First-principles data

With PBEsol+DMFT, we obtain for Sn substituting for Al in Cr2AlC (R-3m) (1 in 7) a largest persistent d-electron local moment in the paramagnet of 0.523 μ_B and a maximum equal-time d-shell moment of 1.973 μ_B.
With DFT-LDA, we obtain for InGe$_{6}$Te$_{8}$ (R$\bar{3}$) (remark: doubtful: it includes the strain energy of another functional's geometry) an E$_{f}$ of 0.00 eV/atom.
With CAM-B3LYP, we obtain for Sc$_{3}$AlTe$_{6}$ (R$\bar{3}$) (remark: doubtful: it includes the strain energy of another functional's geometry) an alloy formation enthalpy from the R$\bar{3}$ parent compounds Sc$_{2}$Te$_{3}$ and Al$_{2}$Te$_{3}$ of 32.15 meV atom⁻¹.
Calculations on La$_{2}$OsFeSi$_{4}$ (Pm) with r2SCAN meta-GGA yield a lattice constant a of 4.251 Å, a b-axis length of 4.111 Å, a lattice parameter c of 8.822 Å, a mass density of 7.061 g cm⁻³, an average nearest-neighbor distance ⟨d$_{NN}$⟩ of 2.557 Å and a mean Os–neighbor distance (4 nearest neighbors) of 2.346 Å.
Calculations on Sn substituting for As in NaCdAs (Pnma) (12.5% Sn) with HSE06 hybrid DFT yield a calculated E$_{gap}$ (HOMO-LUMO) of 0.000 eV.
With HSE06 hybrid DFT, we obtain for neutral $\mathrm{Va_{Ni}}$ in Rb$_{2}$NiF$_{4}$ (I4/mmm) (supercell size: 28 atoms) a net spin magnetic moment per cell of 0.000 μ_B and a maximum local spin moment of 1.732 μ_B.
With DFT (PBEsol), we obtain for Co$_{4}$ZnGa$_{3}$ (R$\bar{3}$m) (remark: without LO-TO splitting) a highest optical phonon frequency at Γ of 262 cm^-1.
Calculations on a (10$\bar{1}$0)-oriented Sc$_{3}$CoIn surface (P6$_{3}$/mmc) (17.7 Å slab) with HSE06 hybrid DFT yield a WF of 3.37 eV.
Calculations on a (100)-oriented BaMnAs$_{2}$O$_{8}$ surface (C2/m) (4.0 Å slab) with DFT (PBEsol) (remark: not the ground state) yield an E$_{surf}$ of 1.18 J/m^2.
Calculations on a neutral F interstitial in YScIn2N4 (I4/mmm) (32-atom cell, from the pure elements) with SCAN+rVV10 (remark: doubtful: it includes the strain energy of another functional's geometry) yield a defect formation enthalpy ΔH$_{f}$ of -0.45 eV.
With optB88-vdW, we obtain for a (001)-oriented Mg$_{2}$GeSi$_{2}$O$_{8}$ surface (C2/m) (7.6 Å slab) a valence band maximum below the vacuum level of 6.96 eV.
Calculations on a (110)-oriented YIrGe surface (Pnma) (7.2 Å slab) with optB88-vdW (remark: doubtful: it includes the strain energy of another functional's geometry) yield an E$_{surf}$ of 1.94 J/m^2.
Calculations on $\mathrm{W_{Ta}}$ in TaAs (I4$_{1}$md) (substituted fraction x = 1/18) with PET-MAD-S 1.6 (machine-learned potential) yield a substitution energy E$_{sub}$ of 1.53 eV.
Calculations on FeAlF$_{6}$ (P$\bar{3}$1c) with DD-RSH-CAM yield a calculated maximum bandgap in the neighbourhood of the Fermi energy of 11.23 eV, a calculated E$_{gap}$ (HOMO-LUMO) of 11.23 eV and a maximum local spin moment of 4.516 μ_B.
Calculations on the (11-20) surface of Sr2CuO2Br (R-3m) (4.0 Å film) with r2SCAN meta-GGA yield a valence band maximum below the vacuum level of 3.32 eV.
Calculations on In$_{4}$GaAl$_{2}$As$_{7}$ (R3m) with HSE06 hybrid DFT yield a calculated maximum bandgap in the neighbourhood of the Fermi energy of 0.702 eV and a calculated E$_{gap}$ (HOMO-LUMO) of 0.702 eV.
With DD-RSH-CAM, we obtain for KNaO (Cmmm) a calculated energy gap of 3.31 eV.
Calculations on a neutral In-on-V antisite in VNi5In (P4/mmm) (28-atom cell, from the pure elements) with DFT (PBEsol) yield a defect formation enthalpy ΔH$_{f}$ of 1.18 eV.
As measured, SnSSe (alloy, P-3m1) has a band gap of 1.59 eV (nanostructure, diffuse reflectance). Calculations on a sheet of SnSSe (C2/c) (3 layers) with rVV10 yield a calculated energy gap of 0.75 eV.
Calculations on $\mathrm{Sn_{Fe}}$ in Co$_{2}$FeAl (Fm$\bar{3}$m) (substituted fraction x = 1/8) with PET-OMat-S (machine-learned potential) yield a substitution energy E$_{sub}$ of 1.02 eV.
Calculations on a (010)-oriented CdPbAsP surface (Cc) (4.3 Å slab) with r2SCAN meta-GGA yield an E$_{surf}$ of 0.46 J/m^2.
Calculations on neutral $\mathrm{O_{i}}$ in MgSc$_{2}$GeO$_{6}$ (R3) (40-atom cell, μ$_{i}$ = μ$_{i}$(pure element)) with MACE-MPA-0 (machine-learned potential) yield a defect formation enthalpy ΔH$_{f}$ of 1.75 eV.
Calculations on the (11-20) surface of Pb4CdSTe4 (R-3m) (6.6 Å film) with HSE06 hybrid DFT yield an E$_{surf}$ of 0.35 J/m^2.
Calculations on $\mathrm{Sc_{In}}$ in InAl$_{2}$BN$_{4}$ (P$\bar{4}$2m) (substituted fraction x = 1/8) with r2SCAN meta-GGA yield a substitution energy E$_{sub}$ of -3.16 eV.